crystal, symmetry, case, measured, theory, remark, result
Ni2CuAl, I4/mmm, "(100) surface, 5.6 Å film", -, r2SCAN, -, electron work function 4.66 eV
TaCrGe (tantalum chromium germanide), P-62m, -, -, r2SCAN, -, bulk elastic modulus 224 GPa
ordered Mg0.5Zn0.5O(100) surface, Pmmn, t_film = 6.0 Å, "Mg0.5Zn0.5O (alloy, P63mc): band gap 4.5 eV (film)", PBEsol, -, calculated minimum direct band gap 0.947 eV
half-Heusler NiMgSb, -, "silver on the magnesium site, substitution level 1/8", -, HSE06, -, DOS near EF (about ±0.4 eV) 0.373 states/eV per atom
AlSiP3, Pnma, -, volume 17.61 Å³/atom (diffraction), r2SCAN, -, cell volume per atom 17.8 Å³ per atom
Ba2CaF6 (barium calcium fluoride), Immm, "(010) facet, t_film = 8.9 Å", -, HISS, -, calculated band gap 5.16 eV
Ti2Mo5 intermetallic, R-3m, "(0001) facet, t_film = 12.7 Å", -, HSE06, -, calculated band gap 0.00 eV
ZrReSe4 (zirconium rhenium selenide), P-1, "neutral selenium self-interstitial, 36 atoms per supercell", -, vdW-DF3-opt1, -, DOS near EF (about ±0.4 eV) 0.423 states/eV per atom
cubic InN, -, "chlorine on the nitrogen site, substitution level 1/16", -, HSE06, doubtful: it includes the strain energy of another functional's geometry, substitution energy 0.82 eV
La3GeN, P4/mbm, "(100) surface, 10.5 Å film", -, HSE06, doubtful: it includes the strain energy of another functional's geometry, specific surface energy 0.70 J m-2
Ti2Nb2CN3, C2/m, "O substituting for N (next to 3 Nb and 3 Ti), 8.33% O", -, PBEsol, -, DOS near EF (about ±0.4 eV) 0.366 states/eV per atom
PbSn2Se2Te, P3m1, -, -, HSE06, -, calculated minimum direct band gap 0.441 eV
InGaTe2, I4/mcm, "(101) surface, 13.0 Å film", -, PBEsol, -, specific surface energy 0.40 J m-2
ZrIrNiAl intermetallic, F-43m, "(110) facet, t_film = 8.8 Å", -, PBEsol, -, DOS near EF (about ±0.2 eV) 0.653 states/eV per atom
NiBaSiGe, Pm, -, -, LDA, -, DOS near EF (about ±0.4 eV) 0.614 states/eV per atom
Cd2HgZn3Se6 (cadmium mercury zinc selenide), Cm, -, -, r2SCAN, -, a 15.46 Å; b 4.150 Å; lattice parameter c 10.00 Å